When monoclinic V$_{2}$Tl$_{3}$NaCl$_{9}$ (No. 12) is calculated with r2SCAN+U+rVV10, the volume is 24.7 Å3/atom.
We ran r2SCAN+rVV10 on rhombohedral Sr$_{3}$Sb$_{2}$Te$_{2}$S$_{4}$ (No. 166) and found that its m* of holes parallel to the (001) plane is 1.7 m_e and its hole effective mass along c is 5.1 m_e.
We ran r²SCAN on cubic IrHfLiSi (No. 216) and found that its conduction-band density-of-states effective mass is 1.0 m_e, its effective conduction band density of states (300 K) is 2.6e+19 cm^-3, its energy difference between the first and second conduction bands is 0.30 eV, its hole effective mass m$_{p}$* is 0.79 m_e, its m*$_{DOS}$,h is 3.6 m_e and its VB effective density of states at 300 K is 1.7e+20 cm^-3.
We ran r2SCAN shifted to the HSE06 gap on triclinic Ga$_{16}$Sr$_{8}$S$_{31}$ (No. 1) and found that its direct optical absorption onset E$_{onset}$ at 1 μm⁻¹ is 2.81 eV, its calculated excess of the optical onset over the energy gap is 0.01 eV, its direct optical absorption onset E$_{onset}$ at 10 μm⁻¹ is 2.84 eV, its absorption coefficient at 589 nm from direct transitions is 0.00 per μm and its ideal PCE at 0.5 μm absorber thickness (direct transitions only) is 5.2 %.
We ran r²SCAN on tetragonal PtRhZr$_{6}$ (No. 139) and found that its DOS(E$_{F}$) (with SOC) is 0.78 per eV per atom and its cohesive energy per atom with spin-orbit coupling (SOC) is 5.98 eV atom⁻¹.
When orthorhombic Mo$_{3}$Cr$_{2}$O$_{12}$ (No. 60) is calculated with r2SCAN+U, the spacing between the uppermost valence band and the next one of like spin is 0.00 eV.
When orthorhombic C$_{14}$H$_{6}$CuN$_{7}$ (No. 20) is calculated with r2SCAN+rVV10 (remark: elastically unstable), the elastic modulus c$_{44}$ is 1.3 GPa, the elastic modulus c$_{55}$ is 12.1 GPa and the elastic modulus c$_{66}$ is -0.6 GPa.
We ran r²SCAN on trigonal Zn$_{2}$AgK$_{3}$F$_{9}$ (No. 164) and found that its plasma energy ħω_p is 0.99 eV, its root-mean-square Fermi velocity is 1.85 ×10⁵ m/s, its figure of merit ρ$_{0λ}$ is 98.0 ×10⁻¹⁶ Ω m², its smallest principal plasma frequency is 0.55 eV, its maximum plasma frequency is 1.14 eV and its ρλ along the most favorable axis is 73.6 ×10⁻¹⁶ Ω m².
We ran r²SCAN on orthorhombic Bi$_{3}$Zr$_{12}$Hf (No. 47) and found that its plasma energy ħω_p is 2.44 eV, its root-mean-square Fermi velocity is 2.09 ×10⁵ m/s, its figure of merit ρ$_{0λ}$ is 19.0 ×10⁻¹⁶ Ω m², its smallest principal plasma frequency is 1.83 eV, its maximum plasma frequency is 2.76 eV and its ρλ along the most favorable axis is 15.2 ×10⁻¹⁶ Ω m².
When triclinic C$_{18}$H$_{13}$BrN$_{2}$O (No. 2) is calculated with r2SCAN+rVV10, the average Bader charge of C is 0.13 e, the average Bader charge of H is 0.12 e, the average Bader charge of O is -1.16 e, the average Bader charge of N is -1.32 e and the average Bader charge of Br is -0.10 e.
When tetragonal Ir$_{2}$Mg$_{2}$Sr (No. 139) is calculated with r²SCAN, the 450 nm reflectance is 56 %, the 550 nm reflectance is 55 %, the 633 nm reflectance is 54 % and the 650 nm reflectance is 53 %.
We ran r2SCAN+rVV10 on monoclinic C$_{12}$H$_{16}$Cs$_{2}$N$_{12}$O$_{16}$Zn (No. 12) and found that its principal EFG component V$_{zz}$ at the Cs site is 7.62 ×10²¹ V/m², its quadrupole asymmetry parameter for cesium is 0.50, its magnitude of the Cs quadrupole coupling constant is 0.632 MHz, its highest nuclear quadrupole resonance frequency of cesium is 0.132 MHz, its principal EFG component V$_{zz}$ at the Zn site is 1.60 ×10²¹ V/m² and its quadrupole asymmetry parameter for zinc is 0.64.
We ran r²SCAN on Pt5SiSb (P4/mmm) and found that its volume is 16.1 Å3/atom.
We ran r²SCAN on orthorhombic SnPd$_{6}$Ca$_{5}$ (No. 71) and found that its ΔH$_{f}$ is -0.66 eV atom⁻¹.
We ran r2SCAN+rVV10 on triclinic C$_{14}$H$_{10}$N$_{2}$NiO$_{4}$S$_{4}$ (No. 2) and found that its volume is 10.9 Å3/atom. As measured, it has a volume of 11.36 Å³/atom (150 K, diffraction).
When orthorhombic In$_{3}$Rh$_{2}$ (No. 71) is calculated with r²SCAN, the Rh–In nearest-neighbor distance is 2.63 angstrom.
When monoclinic MnLiF$_{4}$ (No. 14) is calculated with HSE06, the calculated electronic band gap is 3.73 eV.
When SrEuVO2Br2 (I4mm) is calculated with r2SCAN+U, the ΔH$_{f}$ is -2.49 eV atom⁻¹.
When Cs3HoSb2 (Ibam) is calculated with HSE06 (remark: 4f levels left out), the calculated electronic band gap is 1.41 eV.
When yttrium aluminum gallium garnet (Al$_{2}$Ga$_{3}$Y$_{3}$O$_{12}$) is calculated with HSE06, the calculated lowest direct bandgap is 5.74 eV and the calculated fundamental gap including spin–orbit effects is 5.73 eV.
When tetragonal AgRb$_{5}$PoO$_{2}$ (No. 123) is calculated with r2SCAN+rVV10, the rubidium 4p occupation number per atom is 6.0, the VBM-referenced center of mass of the occupied Rb 4p partial DOS is -11.23 eV, the silver 4d occupation number per atom is 9.6, the VBM-referenced center of mass of the occupied Ag 4d partial DOS is -3.68 eV, the polonium 6p occupation number per atom is 5.3 and the VBM-referenced center of mass of the occupied Po 6p partial DOS is -0.93 eV.
We ran r²SCAN on tetragonal Al$_{5}$HfSc$_{4}$ (No. 123) and found that its logarithmic volume derivative of the magnetic moment is 1.12 and its bulk modulus −V(∂P/∂V) is 87.6 GPa.
When hexagonal TmNdH$_{2}$Br$_{4}$ (No. 187) is calculated with r2SCAN+rVV10, the m$_{e}$* is 2.70 m_e.
When rhombohedral BiGdSe$_{3}$ (No. 160) is calculated with r2SCAN+rVV10, the conduction-band density-of-states effective mass is 0.46 m_e, the effective conduction band density of states (300 K) is 7.8e+18 cm^-3, the ΔE to next CB (same spin) is 0.65 eV, the hole effective mass m$_{p}$* is 0.91 m_e, the m*$_{DOS}$,h is 1.6 m_e and the VB effective density of states at 300 K is 4.9e+19 cm^-3.